Computed values

[r²SCAN] NaNi2InTe2 (P63/mmc, hexagonal): modulus of rigidity (G) = 21 GPa, Young modulus = 56 GPa
[r²SCAN] CoGeSb (P21/c, monoclinic): modulus of rigidity (G) = 63 GPa, Young modulus = 158 GPa
[r²SCAN] Hg2CdZnS4 (Pmm2, orthorhombic): density = 6.09 g/cc, decomposition energy (negative if stable) = 33 meV atom⁻¹, atomization energy per atom = 2.45 eV/atom
[r²SCAN] Ni5Ge (Cmme, orthorhombic): volume per atom = 11 Å3/atom
[r²SCAN] Na2La2Mn2AlO10 (I4/mmm, tetragonal) (remark: the magnetic order is undecided): highest magnetic moment on any atom = 2.12 Bohr magnetons, saturation magnetization = 0.31 T, abs((N_↑ − N_↓)/(N_↑ + N_↓)) at E_F = 82 %, energy gain of the FM state over the most stable alternative spin configuration = 1.3 meV per magnetic atom
[r²SCAN] CaAgGe(101) (Pnma, orthorhombic) (remark: on (101), N next to Ca, H to Ge): r2SCAN dissociative adsorption energy of NH3 (adjacent fragments) = -0.19 eV
[r²SCAN] TiRh3Al2 (P-3m1, trigonal): net magnetization = 0.0 μ_B/atom
[HSE06] (H3O)2(NO2)(NO3)3 (P1, triclinic): calculated energy gap = 5.1 eV
[a learned potential, on a structure that the potential relaxed and DFT didn't] HfSb2 (C2/m, monoclinic): mean atomic volume of the structure optimised with a machine-learned potential and not with DFT = 24.05 Å3/atom, formation energy from a machine-learning potential on its own relaxed structure without DFT relaxation = -0.416 eV/atom, MLIP energy above competing phases (MLIP-relaxed structure, no DFT relaxation) = 142 meV atom⁻¹; vs lab value: HfSb2 (Pnnm): volume = 24.00 Å³/atom (diffraction)
[r²SCAN] MgAg2(0001) (P-3m1, trigonal): E_surf = 0.9 J m⁻²
[r²SCAN] half-Heusler ZrIrAs: density = 10.37 g/cc, atomization energy per atom = 6.29 eV/atom
[r2SCAN+rVV10] BeAl2SnAs4 (I-4, tetragonal): modulus of rigidity (G) = 45 GPa, Young modulus = 112 GPa
[DD-r2SCANH] Mg3BN3 (P4/mmm, tetragonal): DD-r²SCANH E_g(min. direct) − E_g(fundamental) = 0.23 eV
[r2SCAN+rVV10] InGaAs2(001) (P-42c, tetragonal): E_surf = 0.9 J m⁻²
[HSE06] KVO2(SeO3) (P21, monoclinic): calculated lowest direct bandgap = 4.24 eV, calculated band-gap energy (incl. SOC) = 4.21 eV
[r²SCAN] Na2ZnNiO4 (C2/c, monoclinic): K_0 = 127 GPa
[r²SCAN] Sr2AuO2Cl (R-3m, rhombohedral): volume per atom = 22 Å3/atom
[r²SCAN] GeMoO4 (I41md): volume per atom = 10 Å3/atom
[r²SCAN] L10 PtZn (P4/mmm, tetragonal): volume per atom = 14 Å3/atom; vs lab value: volume = 14.40 Å³/atom (diffraction)
[r2SCAN+rVV10] Tm6C3Te2 (C2/m, monoclinic) (remark: 4f moments left out; the magnetic order is undecided): net magnetization = 0.1 μ_B/atom
[r²SCAN] PtCd3 (Pm-3m, cubic): net magnetization = 0.0 μ_B/atom
[r²SCAN] Li7BiSe2 (I4/mmm): volume per atom = 18 Å3/atom
[r²SCAN] Na2Pd5AlI2Br2 (I4/mmm, tetragonal): heat of formation = -0.9 eV/atom
[r²SCAN] alpha-PdBi2: volume per atom = 26 Å3/atom; vs lab value: volume = 24.95 Å³/atom (diffraction)
[PBEsol] TiTaN3 (Cmcm): volume per atom = 10 Å3/atom
[r²SCAN] NaMgAuSnO4 (P21/c, monoclinic): r2SCAN electronic dielectric constant = 4.71
[DD-RSH-CAM with spin-orbit coupling] MgCd3S4 (P-43m, cubic): calculated energy gap = 3.4 eV
[r²SCAN] KCuIr2O6 (P-31m): volume per atom = 15 Å3/atom
[r²SCAN] YHf6Pt7Ge7 (R3, rhombohedral): K_0 = 153 GPa
[r2SCAN+rVV10] La3CoC4(001) (C2/m, monoclinic), NSP calculation: E_surf = 1.3 J m⁻²
[HSE06 with spin-orbit coupling] Zn2Be8PoTe9 (Pm, monoclinic): calculated energy gap = 1.4 eV
[r²SCAN] Ba2GaTaO6(10-11) (P-3m1, trigonal): E_surf = 1.1 J m⁻²